DFT results

Calculations on PdCoFe2 (P4/mmm) with PBE yield a length of lattice vector a of 2.744 Å, a lattice constant c of 6.740 Å, a volumetric mass density of 9.063 g/cm³, a nearest-neighbor distance averaged over all atoms of 2.515 Å, a shortest Fe–neighbor distance in the first coordination shell of 2.457 Å and a maximum first-shell Fe–neighbour separation r_max of 3.014 Å. Calculations on cubic SnCsBr3 (Pm-3m) ([110] axis strained uniaxially by -2%) with GLLB-SC yield an electron band mass of 0.19 mₑ. With HSE06@PBE, we obtain for SnCsI2Br perovskite (P4/mmm) a calculated electronic band gap of 0.79 eV. In the lab, SnCsI2Br (phase not stated) shows an optical gap of 1.37 eV (Tauc plot). With MS2, we obtain for a two-dimensional crystal of GaS a hole effective mass mh* harmonically averaged over directions of 3.630 mₑ. Calculations on NbTiGe2Si2 (C2) (under biaxial strain of +1.6% in the (100) plane, other dimensions fixed) with PBEsol yield a near-Fermi-level density of states (DOS, window half-width ≈ 0.2 eV) of 0.317 states/eV per atom. With PBE, we obtain for a sheet of CdF2 an electron band mass of 0.56 mₑ. Calculations on CrTa2C2 (R-3m) (ferromagnetic (11-20) sheets with alternating magnetization) with PBEsol yield an atomic volume of 11.6 A^3/atom. Calculations on SnGeO4 (Cmmm) with revPBE yield an atomic volume of 11.7 A^3/atom. With SevenNet-l3i5 (machine-learned potential), we obtain for Os (P63/mmc) (biaxial ε∥ = +2%, (11-20) plane) (remark: without LO-TO splitting) a maximum zone-center phonon frequency (no LO-TO splitting) of 177 cm^-1. With LDA, we obtain for MoWSe4 (P-6m2) (biaxial ε∥ = +2.4%, (0001) plane) an energy relative to the unstrained structure of 15.72 meV per atom and a ⟨σ∥⟩ (tension positive) of 5.311 GPa. With PW91, we obtain for TaAs (F-43m) a near-Fermi-level density of states (DOS, window half-width ≈ 0.2 eV) of 1.229 states/eV per atom and an average vF of 2.774 10⁵ m/s. Calculations on Cr2FeKO8 (C2/m) (under biaxial strain of +2% in the (001) plane, other dimensions fixed) with PBE yield a nearest-neighbor distance averaged over all atoms of 1.788 Å, a shortest Cr–neighbor distance in the first coordination shell of 1.618 Å and a maximum first-shell Cr–neighbour separation r_max of 1.687 Å. With LDA, we obtain for SnSiS2F2 (Pmn21) a ΔEf of -1.49 eV/atom. With TPSS, we obtain for SnPd (R-3m) an atomic volume of 18.8 A^3/atom. As measured, SnPd (Pnma) has a volume of 18.74 Å³/atom (diffraction). With PBE, we obtain for NbRuSr2O6 (P4/mmm) (biaxial ε∥ = +1.6%, (110) plane) a total magnetic moment per atom of 0.12 μ_B/atom. With PBE, we obtain for Al3InN2P2 (Pm) a Debye temperature from elastic constants of 517.6 K.